Simulation summary

HSE06 gives NbV₂Au₉ (P3̄m1, #164) a computed bandgap of 0.00 eV.
M06-2X gives Be₂PN₃ (Cmc2₁, #36) a computed bandgap of 9.21 eV.
HSE06 gives TiSi₂C₃ (P3m1, #156) (uniaxial [0001] strain of -3%, laterally clamped) a computed bandgap of 2.13 eV.
HSE06 predicts that NaLiSrBr4 (Cm) (at 2 GPa) has a computed bandgap of 5.56 eV.
PBEsol gives InGaAlAs₃ (Cc, #9) a computed bandgap of 0.58 eV.
HISS predicts that Ga₃B₂As₄Sb (Cm, #8) has a computed bandgap of 0.90 eV.
HSE06 predicts that ZnAl₂SiO₆ (R3, #146) has a computed bandgap of 6.66 eV.
DD-RSH-CAM gives wurtzite-derived BeSiN₂ ((001) biaxial strain, ε = +1.6%) a computed bandgap of 7.65 eV.
HSE06 predicts that VSi₂ (Fddd, #70) ((100) biaxial strain, ε = -1.5%) has a computed bandgap of 0.00 eV. As measured, unstrained VSi2 (P6222) has a band gap of 0 eV (a metal, no gap).
PBEsol predicts that WO₂Cl₂ (Cmcm, #63) has a computed bandgap of 2.44 eV. When WO2Cl2 (Cc) is measured, the band gap is 2.8 eV (UV-vis diffuse reflectance).
PBEsol predicts that KHI2 (I4/mcm) has a computed bandgap of 3.76 eV.
HSEsol+SOC gives hexagonal Ni₃Sn (under uniaxial strain of +1.2% in the [11̄00] direction) a computed bandgap of 0.00 eV. Experiment gives unstrained Ni3Sn (P63/mmc) a band gap of 0 eV (metallic, no gap).
PBEsol+DMFT gives Mn4Zn3GaSi4 (Amm2) (on the lattice of Mn4Zn3GaGe4) a computed bandgap of 0.00 eV.
WC gives InAl4P5 (R3m) (+1% biaxial strain in the (0001) plane, other dimensions held) a computed bandgap of 1.08 eV.
HSE06 gives In₃YSb₂Se₆ (Cm, #8) a computed bandgap of 1.37 eV.
N12-SX predicts that rock-salt ZnO (Fm3̄m, #225) has a computed bandgap of 2.73 eV. Measurements on ZnO (phase not stated) find a band gap of 3.4 eV (bulk, experimental value).